| Compound | Space group | System | Method | Remark | Result | expt. |
|---|---|---|---|---|---|---|
| Ti2SiMoC4 | P3m1, trigonal | - | PET-OMat-S (machine-learned potential) | - | frequency of the lowest Γ-point optical mode (negative values denote imaginary frequencies) 81.76 cm-1 | - |
| AsTe3 | Pmmm, orthorhombic | constrained to the SbTe3 lattice | r²SCAN | - | frequency of the lowest Γ-point optical mode (negative values denote imaginary frequencies) -85.35 cm-1 | - |
| ordered In2Se2.5S0.5 | Cm, monoclinic | +1.2% uniaxial deformation along [010] | rVV10 | - | volume per atom 26.7 Å^3/atom | - |
| La2O3 | Pnma | - | r²SCAN | without LO-TO splitting | highest optical phonon frequency at Γ 534 cm-1 | La2O3 (P-3m1): highest zone-centre phonon 408 cm⁻¹ (single crystal, Raman spectroscopy) |
| Y2NiZnSi2 | Pmm2 | at 10 GPa | GGA-PBEsol | doubtful: it relaxed to a cell whose proportions differ from the given one's by over 8% | electronic density of states near the Fermi level (within about 0.2 eV) 0.477 states/eV per atom | - |
| CsRbCa2As2 | P4mm, tetragonal | - | HISS+SOC | - | calculated minimum direct band gap 2.440 eV | - |
| ordered TiS0.25Te1.75 | P3m1, trigonal | constrained to the Mo4STe7 lattice | DFT-LDA | - | electronic density of states near the Fermi level (within about 0.4 eV) 0.844 states/eV per atom | - |
| K2ScRuO6 | Fm-3m | on the lattice of K2LaRuO6 | r2SCAN+rVV10 | - | electronic density of states near the Fermi level (within about 0.2 eV) 0.517 states/eV per atom | - |
| Bi3Sb2S | P-3m1, trigonal | - | r²SCAN | - | volume per atom 29.8 Å^3/atom | - |
| Ag8CuNi | Cmmm | +1.5% biaxial strain in the (001) plane | GGA-PBEsol | - | electronic density of states near the Fermi level (within about 0.2 eV) 0.304 states/eV per atom; total energy per atom referenced to zero strain 2.284 meV/atom; mean in-plane stress (negative in compression) 1.542 GPa | - |
| YCuOTe | P4/nmm, tetragonal | - | r2SCAN+D3(BJ)-ATM | - | low-frequency dielectric constant 17.6 | - |
| ScZrP2 | P4/mmm, tetragonal | - | HSE | - | C13 38.20 GPa; C33 313.5 GPa; C44 62.38 GPa; isotropic Poisson ratio (VRH) 0.231; aggregate compressional wave velocity VP 7.301 km s⁻¹; speed of sound (shear waves, polycrystal) 4.319 km s⁻¹ | - |
| In3Ga5Se5S3 | P3m1, trigonal | (0001) plane strained biaxially by -0.75% | rVV10 | - | volume per atom 25.9 Å^3/atom | - |
| BaS2O6 | R3, rhombohedral | - | PBEsol+D3(BJ) | - | calculated band gap 5.51 eV | - |
| Hf3C2N | I4/mmm, tetragonal | - | r2SCAN-L | - | formation energy from the elements -1.43 eV atom⁻¹ | - |
| CsNaLiTaS4 | I-4, tetragonal | under an applied pressure of 2 GPa | SCAN0 | - | volume per atom 25.6 Å^3/atom | - |
| AlIn3Si2S2 | C2, monoclinic | - | PET-MAD-S 1.6 (machine-learned potential) | - | modulus of rigidity (Hill average) 24.67 GPa; E_Hill 64.78 GPa; highest Gamma-point phonon wavenumber of the calculated cell 436.0 cm-1; E_mix (ref. Al2SiS and In2SiS, both I-42d) -3.502 meV/atom; isotropic Poisson ratio (VRH) 0.313; aggregate compressional wave velocity VP 4.765 km s⁻¹ | - |
| MoRuNi2 | I4/mmm, tetragonal | - | r²SCAN | - | basal-plane resistivity scaling figure of merit (ρ0λ) 5.784 10⁻¹⁶ Ω m²; ρ × λ parallel to the c axis 6.027 10⁻¹⁶ Ω m² | - |
| Na3Ca3P2Sb | P-62m | - | r²SCAN | - | frequency of the lowest Γ-point optical mode (negative values denote imaginary frequencies) 102.4 cm-1 | - |
| RbTlCuAuI4 | C2, monoclinic | - | evGW0@r2SCAN | - | calculated band gap 4.12 eV | - |
| AlIn3GeO8 | Cm, monoclinic | - | r2SCAN+rVV10 | - | volume per atom 12.0 Å^3/atom | - |
| B11 TiAg | - | +1.6% uniaxial deformation along [110] | r²SCAN | - | frequency of the lowest Γ-point optical mode (negative values denote imaginary frequencies) 89.19 cm-1 | - |
| PbHg4Se2Te3 | R3m, rhombohedral | - | DFT-LDA | - | volume per atom 33.2 Å^3/atom | - |
| MgCdSnS3 | P3m1, trigonal | (11-20) plane strained biaxially by +1% | HSE | - | frequency of the lowest Γ-point optical mode (negative values denote imaginary frequencies) 48.15 cm-1 | - |
| SnPb3S8 | P422, tetragonal | - | SOGGA | doubtful: it includes the strain energy of another functional's geometry | formation energy from the elements -0.31 eV atom⁻¹ | - |
| FeTe | Fm-3m, cubic | - | PET-OMat-S (machine-learned potential) | not the ground state | volume per atom 20.1 Å^3/atom | FeTe (P63/mmc): volume 17.67 Å³/atom (diffraction) |
| ordered Mg0.5Zn1.5Ni | P6/mmm, hexagonal | constrained to the MgPd2Zn3 lattice | PET-OMat-S (machine-learned potential) | without LO-TO splitting | highest optical phonon frequency at Γ 256 cm-1 | - |
| WRh3 | Pm-3m, cubic | - | AM05 | - | formation energy from the elements -0.24 eV atom⁻¹ | - |
| Hf3ScTi4Sb4 | I4mm, tetragonal | - | r²SCAN | - | electronic density of states near the Fermi level (within about 0.4 eV) 0.607 states/eV per atom | - |
| CsKTe | P4_2/mmc, tetragonal | - | HSE | - | calculated density 3.084 g/cc; mean distance to the closest neighbouring atom 3.742 angstrom; unit cell dimension a 6.120 angstrom; unit-cell parameter c 8.614 angstrom; mean bond length between the Te site and its 8 nearest neighbours 3.742 angstrom | - |
| B19′ TiPd | - | - | GGA-PBEsol | - | volume per atom 15.1 Å^3/atom | TiPd (Pm-3m): volume 16.08 Å³/atom (diffraction) |
| Ba3La2Y2O9 | R3 | - | GGA-PBEsol | - | ⟨ε∞⟩ 4.301; isotropically averaged refractive index n(λ → ∞) 2.074; birefringence n∥ − n⊥ relative to the optic axis 0.026 | - |